| Compound | Symmetry | Case | Theory | Remark | Result | measured |
|---|---|---|---|---|---|---|
| Pt$_5$Mn$_3$ | P2/m | (001) in-plane biaxial strain of +1%, no out-of-plane cell relaxation | PBEsol | - | net magnetic moment μ 0.0 μB/atom | - |
| AuNiSb$_4$ | P4/mmm | - | PBEsol | - | density of electronic states g(E) within roughly 0.2 eV on either side of the Fermi level 0.387 states/eV per atom | - |
| CuPd$_3$Mg$_4$ | Fmmm | - | HSE06 | - | density of electronic states g(E) within roughly 0.4 eV on either side of the Fermi level 0.291 states/eV per atom | - |
| Al$_2$Hf$_2$C | R-3m | - | PBEsol | - | ΔH$_f$ -0.5 eV atom⁻¹ | - |
| ScCa$_2$SbO$_6$ | Fm-3m | - | MS-PBEl | - | mean atomic volume 13 Å^3/atom | - |
| zinc-blende gallium antimonide | F-43m | -0.8% equibiaxial strain in (001) | r2SCAN | without LO-TO splitting | top zone-centre optical mode 228 cm-1 | GaSb (F-43m): highest zone-centre phonon 226 cm⁻¹ (by Raman scattering, on a bulk sample) |
| CrIrAl$_2$O$_8$ | Cmmm | - | MS-B86bl | doubtful: it includes the strain energy of another functional's geometry | ΔH$_f$ -1.8 eV atom⁻¹ | - |
| Ba2ZnMoO6 | Fm-3m | - | MS-PBEl | - | mean atomic volume 14 Å^3/atom | - |
| Fr2CuBr5 | P4/mmm | - | MS2 | - | density of electronic states g(E) within roughly 0.2 eV on either side of the Fermi level 0.530 states/eV per atom | - |
| ReSrTeO$_6$ | P312 | - | HSE06 | doubtful: the run may have ended in a false, metastable or unconverged electronic or spin state | minimum optical phonon frequency ω$_{min}$ at the Γ point (imaginary modes negative) -1125 cm-1 | - |
| RuTaLiSi | F-43m | - | SG4 | - | calculated direct band gap 1.670 eV | - |
| hcp cobalt | P6$_3$/mmc | parallel spins | SOGGA | - | density of electronic states g(E) within roughly 0.4 eV on either side of the Fermi level 1.028 states/eV per atom; spin polarization near E$_F$ -39.20 %; max. atomic spin moment m$_s$ 1.536 Bohr magnetons | Co (P63/mmc): ordered moment 1.71 μB (powder, for Co) |